Computed values

At the PBE level, fluorite-type Al2Cu (Fm-3m) shows a density of 4.047 g/cm³, a mean distance to the nearest neighbour of 2.502 Å, a lattice constant a of 5.778 Å and a shortest distance from Cu to another atom of 2.502 Å. As measured, Al2Cu (θ, I4/mcm) has a density of 4.36 g/cm³.

At the PBEsol level, CO2 (carbon dioxide) (C2221) shows a density of 3.080 g/cm³, a mean distance to the nearest neighbour of 1.383 Å, a lattice constant a of 3.896 Å, a lattice constant b of 7.165 Å, a lattice constant c of 6.799 Å and a mean distance from the C site to its 4 nearest neighbours of 1.392 Å. In experiments on CO2 (cubic, Pa-3), the density is 1.56 g/cm³ (194 K).

According to PBEsol, orthorhombic iridium monosilicide has a density of 13.04 g/cm³, a mean distance to the nearest neighbour of 2.412 Å, a lattice constant a of 5.540 Å, a lattice constant b of 3.221 Å, a lattice constant c of 6.287 Å and a mean distance from the Ir site to its 10 nearest neighbours of 2.651 Å. Measurements on it find a density of 13.1 g/cm³ and a = 5.546 Å (powder, on the paper's own axes).

At the r2SCAN level, ordered Ca0.5Sr0.5SnSe3 (P4/mmm) shows a density of 4.782 g/cm³, a mean distance to the nearest neighbour of 2.834 Å, a lattice constant a of 5.238 Å, a lattice constant c of 10.62 Å and a shortest distance from Sn to another atom of 2.624 Å.

According to PBEsol, SnO (tin monoxide) (F-43m) has a density of 5.754 g/cm³, a mean distance to the nearest neighbour of 2.328 Å, a lattice constant a of 5.377 Å and a mean distance from the Sn site to its 4 nearest neighbours of 2.328 Å. As measured, SnO (cubic or tetragonal) has a density of 6.446 g/cm³.

According to PBE, PbMgSSe (Pmm2) has a density of 5.357 g/cm³, a mean distance to the nearest neighbour of 2.671 Å, a lattice constant a of 4.229 Å, a lattice constant b of 5.652 Å, a lattice constant c of 4.442 Å and a mean distance from the Mg site to its 2 nearest neighbours of 2.471 Å.

At the PBE level, zincite (zinc oxide) shows a density of 5.477 g/cm³, a mean distance to the nearest neighbour of 1.999 Å, a lattice constant a of 3.281 Å, a lattice constant c of 5.294 Å and a mean distance from the O site to its 4 nearest neighbours of 2.001 Å. Experimentally, it has a density of 5.61 g/cm³ (bulk) and a = 3.249, c = 5.207 Å (wurtzite, 298 K, natural zincite).

According to PBEsol, zinc-blende TaN (F-43m) has a density of 12.33 g/cm³, a mean distance to the nearest neighbour of 2.043 Å, a lattice constant a of 4.718 Å and a mean distance from the Ta site to its 4 nearest neighbours of 2.043 Å. In experiments on TaN (ε, hexagonal, P-62m), the density is 14.3 g/cm³.

At the PBEsol level, BiFeSe3 (R3m) shows a density of 7.154 g/cm³, a mean distance to the nearest neighbour of 2.453 Å, a lattice constant a of 6.843 Å, a lattice constant c of 8.617 Å and a mean distance from the Se site to its 2 nearest neighbours of 2.453 Å.

According to PBE, Ba2YTaO6 (barium yttrium tantalate) (Fm-3m) has a density of 6.906 g/cm³, a mean distance to the nearest neighbour of 2.231 Å, a lattice constant a of 8.509 Å and a mean distance from the Y site to its 6 nearest neighbours of 2.248 Å. As measured, it has a = 8.423 Å (powder, X-ray diffraction).

At the LDA level, TaSi (Cmmm) shows a density of 11.49 g/cm³, a mean distance to the nearest neighbour of 2.562 Å, a lattice constant a of 3.505 Å, a lattice constant b of 4.614 Å, a lattice constant c of 3.737 Å and a mean distance from the Ta site to its 12 nearest neighbours of 2.809 Å.

At the r2SCAN level, LaB6 (Pm-3m) (+0.75% uniaxial strain along [001]) shows a density of 4.694 g/cm³, a mean distance to the nearest neighbour of 1.863 Å, a shortest distance from La to its first shell of neighbours of 3.052 Å, a longest distance from La to its first shell of neighbours of 3.061 Å and a mean transverse strain of -0.033 %. When unstrained LaB6 (Pm-3m) is measured, the density is 4.73 g/cm³.

At the PBEsol level, Au2Ag3In5Ga2 (Cm) shows a density of 9.767 g/cm³, a mean distance to the nearest neighbour of 2.736 Å, a lattice constant a of 11.32 Å, a lattice constant b of 4.032 Å, a lattice constant c of 11.10 Å and a β of the conventional cell of 106.2 °.

At the PBEsol level, InGa3Al2N6 (P3m1) shows a density of 5.455 g/cm³, a mean distance to the nearest neighbour of 1.934 Å, a lattice constant a of 3.204 Å, a lattice constant c of 15.82 Å and a mean distance from the N site to its 4 nearest neighbours of 1.969 Å.

At the PBE level, Co2RuSi (Fm-3m) shows a density of 8.532 g/cm³, a mean distance to the nearest neighbour of 2.499 Å, a lattice constant a of 5.772 Å and a mean distance from the Ru site to its 8 nearest neighbours of 2.499 Å.

According to r²SCAN+rVV10, PbZnO2 (P4mm) has a density of 7.855 g/cm³, a mean distance to the nearest neighbour of 2.090 Å, a lattice constant a of 3.954 Å and a mean distance from the Pb site to its 4 nearest neighbours of 2.339 Å.

At the PBEsol level, NbRuMo (P3m1) shows a density of 10.44 g/cm³, a mean distance to the nearest neighbour of 2.687 Å, a lattice constant a of 4.389 Å, a lattice constant c of 2.765 Å and a mean distance from the Ru site to its 8 nearest neighbours of 2.720 Å.

According to PBEsol, L10 MnGa has a density of 8.002 g/cm³, a mean distance to the nearest neighbour of 2.611 Å, a lattice constant a of 2.688 Å, a lattice constant c of 3.581 Å and a mean distance from the Mn site to its 12 nearest neighbours of 2.637 Å.

At the PBE level, Sr2HfNbO6 (P4/mmm) shows a density of 6.517 g/cm³, a mean distance to the nearest neighbour of 2.211 Å, a lattice constant a of 4.102 Å, a lattice constant c of 8.219 Å and a mean distance from the Hf site to its 6 nearest neighbours of 2.061 Å.

At the PBEsol level, LiLu4GaS8 (F-43m) shows a density of 5.516 g/cm³, a mean distance to the nearest neighbour of 2.444 Å, a lattice constant a of 10.76 Å and a mean distance from the Ga site to its 4 nearest neighbours of 2.354 Å.

According to r2SCAN, KI (Fm-3m) has a density of 3.116 g/cm³, a mean distance to the nearest neighbour of 3.536 Å, a lattice constant a of 7.073 Å and a mean distance from the K site to its 6 nearest neighbours of 3.536 Å. Experiment gives KI (Fm-3m) a density of 3.13 g/cm³ (theoretical density) and a = 7.066 Å (fcc, 298 K).

At the PBE level, ZrNbCu2 (Pmma) shows a density of 7.880 g/cm³, a mean distance to the nearest neighbour of 2.609 Å, a lattice constant a of 4.071 Å, a lattice constant b of 3.038 Å, a lattice constant c of 10.61 Å and a mean distance from the Nb site to its 13 nearest neighbours of 2.929 Å.

According to r2SCAN, ordered Ba0.5Sr0.5SnS3 (Imm2) has a density of 4.362 g/cm³, a mean distance to the nearest neighbour of 2.653 Å, a lattice constant a of 7.009 Å, a lattice constant b of 9.916 Å, a lattice constant c of 7.172 Å and a mean distance from the S site to its 2 nearest neighbours of 2.566 Å.

At the PBEsol level, ordered HgTe0.5S0.5 (R-3m) shows a density of 9.804 g/cm³, a mean distance to the nearest neighbour of 2.829 Å, a lattice constant a of 4.035 Å, a lattice constant c of 20.21 Å and a mean distance from the Hg site to its 6 nearest neighbours of 2.878 Å.